First-principles data

## LuNi2 Laves phase
optPBE-vdW results
mean atomic volume: 14.9 Å³ per atom
experiment: volume = 14.81 Å³/atom (diffraction)

## monoclinic Sn3Se4 (No. 12)
r2SCAN meta-GGA results
mean atomic volume: 28.0 Å³ per atom

## rhombohedral NbS2 (No. 166), +1.5% uniaxial strain along [1-100]
HSE06+D3(BJ) results
mean atomic volume: 18.6 Å³ per atom

## Hf6SnBi2 (P-62c)
PET-MAD-S 1.6 (machine-learned potential) results
mean atomic volume: 22.8 Å³ per atom

## PdIn (Pm-3m)
optB86b-vdW results
mean atomic volume: 17.6 Å³ per atom

## hexagonal ScCo2C (No. 180)
PET-MAD-S 1.6 (machine-learned potential) results
mean atomic volume: 11.1 Å³ per atom

## rhombohedral Al2CO (No. 166)
r2SCAN meta-GGA results
mean atomic volume: 9.9 Å³ per atom

## tetragonal ordered KIn0.5Ga0.5Te2 (No. 82), I-4 order with 100% unlike pairs
r2SCAN meta-GGA results
mean atomic volume: 38.6 Å³ per atom

## Co3CuNi4 (Cm), +3% biaxial strain in the (001) plane
DFT (PBEsol) results
mean atomic volume: 10.9 Å³ per atom

## tetragonal Fe2Co3Pt2Ni (No. 119)
r2SCAN meta-GGA results
mean atomic volume: 12.3 Å³ per atom

## monoclinic ordered In0.75Ga0.25Te0.75Se0.25 (No. 8)
DFT (PBEsol) results
mean atomic volume: 27.0 Å³ per atom

## NbW2Ge2Si4 (Fmm2)
r2SCAN meta-GGA results
mean atomic volume: 14.3 Å³ per atom

## hexagonal Cu6AlSn (No. 187)
GAM results
mean atomic volume: 13.9 Å³ per atom

## orthorhombic Ba2GaBi2 (No. 36)
PET-MAD-S 1.6 (machine-learned potential) results
mean atomic volume: 40.3 Å³ per atom

## hexagonal Pt2Si3 (No. 194), -0.5% uniaxial strain along [11-20]
r2SCAN meta-GGA results
mean atomic volume: 15.9 Å³ per atom

## hexagonal AuCuFe2O4 (No. 187)
DFT (PBEsol) results
remark: doubtful: it relaxed to a cell whose proportions differ from the given one's by over 8%
mean atomic volume: 10.3 Å³ per atom